Simulation summary

* MoIr2Al (P4/mmm, #123): MACE-MPA-0 (machine-learned potential) heat of formation -0.59 eV atom⁻¹
* In4Al2P3Sb3 (P3m1, #156): r2SCAN lattice parameter a 4.316 Å, lattice constant c 21.16 Å, density 4.726 g/cm^3, average nearest-neighbor distance 2.574 Å
* AgHg2GaTe4 (I-42m, #121): r2SCAN+D3(BJ)-ATM+SOC mean atomic volume 32.4 Å3/atom
* NbVAu2 (P4/mmm, #123), (110) biaxial strain, ε = -1.5%: r2SCAN strain perpendicular to the (110) plane 1.886 %
* AuInSb (P3m1, #156): HSE06 density of states within about 0.2 eV of the Fermi energy 0.411 states/eV per atom, average Fermi velocity 11.91 10⁵ m/s
* Ba2MgP2 (Cmc21): r2SCAN+D4 mean atomic volume 30.4 Å3/atom
* MgZrIrIn (F-43m, #216), under uniaxial strain of +3% in the [110] direction: r2SCAN energy relative to the unstrained structure 7.132 meV per atom, uniaxial stress (tension positive) 4.305 GPa
* Sc3Zr2TiCo6 (Cmmm, #65): r2SCAN (remark: doubtful) heat of formation -0.37 eV atom⁻¹
* CaRhMnSi2 (I-4m2, #119): MACE-MPA-0 (machine-learned potential) heat of formation -0.70 eV atom⁻¹
* CaGe2O5 (P-1), +2% biaxial strain in the (100) plane: HSE06+BSE BSE refractive index at 589 nm 1.909
* MoTa3Nb2C3 (P3m1, #156): HSE06 calculated VBM–CBM gap 0.00 eV
* YRuIr (Imma, #74), (001) biaxial strain, ε = +3%: r2SCAN+SOC mean atomic volume 18.1 Å3/atom
* zinc-blende SiGe (F-43m), +2.4% uniaxial strain along [001]: DD-RSH-CAM calculated VBM–CBM gap 0.86 eV [expt.: Si0.5Ge0.5 (alloy, amorphous): optical gap 1.45 eV (film, hydrogenated a-Si,Ge:H, about 50 at.% Ge, glow discharge, Tauc plot)]
* zircon-type LuPO4 (I41/amd), at 16 GPa: HSE06+BSE (remark: doubtful) binding energy of the first direct exciton 2.711 eV, energy of the first bright exciton 6.043 eV, BSE refractive index at 589 nm 1.881 [expt.: LuPO4 (I41/amd) at ambient pressure: refractive index 1.675 (at 589 nm, in the basal plane)]
* Na2TaNb5O16 (P1, #1): PBEsol (remark: doubtful: the cell isn't fully relaxed) hole effective mass (harmonic mean over directions) 3.081 mₑ, shear modulus (VRH average) 54.25 GPa, aggregate Young's modulus Y (VRH) 139.3 GPa, VRH Poisson's ratio 0.284, aggregate compressional wave velocity V_P 5.773 km/s
* La2Co4Ge3As (Amm2, #38): PBEsol calculated VBM–CBM gap 0.00 eV
* Hg2AgAlTe4 (I-42m, #121): HSE06 calculated VBM–CBM gap 0.91 eV
* Mo2Ru (P-3m1, #164): r2SCAN (remark: without LO-TO splitting) highest phonon wavenumber at q = 0 (without LO–TO splitting) 230 cm-1
* In2Al2SbAs3 (P-4m2), +0.75% uniaxial strain along [001]: SCAN0 calculated VBM–CBM gap 1.86 eV
* CaBiO2I (I4mm, #107): PBEsol heat of formation -1.95 eV atom⁻¹
* NaNbS2 (P-6m2, #187): LDA mean atomic volume 17.0 Å3/atom [expt.: NaNbS2 (P63/mmc): volume 17.81 Å³/atom (diffraction)]
* CaPb2SnTe4 (P4/mmm, #123): DD-RSH-CAM calculated minimum direct energy gap 0.959 eV
* Sc4PSb3 (Cmmm, #65): MACE-MPA-0 (machine-learned potential) shear modulus (VRH average) 42.08 GPa, aggregate Young's modulus Y (VRH) 105.4 GPa, VRH Poisson's ratio 0.253, aggregate compressional wave velocity V_P 5.029 km/s, polycrystalline transverse sound velocity 2.894 km/s, Debye temperature Θ_D from the average sound velocity 332.6 K
* MgIrZn (Imma, #74): PET-OMat-S (machine-learned potential) minimum optical phonon frequency ω_min at the Γ point (imaginary modes negative) 47.77 cm-1